At the r2SCAN level, cubic Li₂MgGa [F4̄3m] shows a volume per atom of 17 Å³/atom.
Measurements on BaBiO3 (C2/m) find a volume of 16.51 Å³/atom (diffraction). According to r2SCAN, BaBiO3 [Pm-3m] has a volume per atom of 17 Å³/atom.
Experimentally, SrCuSF (P4/nmm) has a volume of 16.94 Å³/atom (diffraction). According to r2SCAN+rVV10, tetragonal SrCuSF [P4/nmm] has a volume per atom of 16 Å³/atom.
According to r2SCAN, cubic Ti₆Ga₂H [Fm3̄m] has a volume per atom of 14 Å³/atom.
Measurements on ScPO4 (I41/amd) find a volume of 10.50 Å³/atom (diffraction). At the r2SCAN level, zircon-type scandium orthophosphate shows a volume per atom of 10 Å³/atom.
In experiments on RhGa (Pm-3m), the volume is 13.55 Å³/atom (diffraction). According to r2SCAN, CsCl-type RhGa has a volume per atom of 14 Å³/atom.
According to r2SCAN, FeSi-type ruthenium monosilicide [P2₁3] has a volume per atom of 13 Å³/atom.
At the r2SCAN level, hexagonal Hf₅Ge₃ [P6₃/mcm] shows a volume per atom of 19 Å³/atom.
At the r2SCAN level, trigonal Y₂ZrN₃ [P3̄m1] shows a volume per atom of 14 Å³/atom.
According to r2SCAN, tetragonal SrMgGe [P4/nmm] has a volume per atom of 26 Å³/atom.
At the r2SCAN+rVV10 level, orthorhombic LuCoC₂ [Amm2] shows a volume per atom of 11 Å³/atom.
According to r2SCAN, monoclinic In₃AlN₄ [Cm] has a volume per atom of 14 Å³/atom.
At the r2SCAN+rVV10 level, tetragonal BaCdAsF [P4/nmm] shows a volume per atom of 23 Å³/atom.
At the r2SCAN level, cubic Sc₃InO [Pm3̄m] shows a volume per atom of 17 Å³/atom.
At the r2SCAN level, cubic Nb₃Mo₅ [Im3̄m] shows a volume per atom of 16 Å³/atom.
According to r2SCAN, Y5Ti3N8 [R-3m] has a volume per atom of 12 Å³/atom.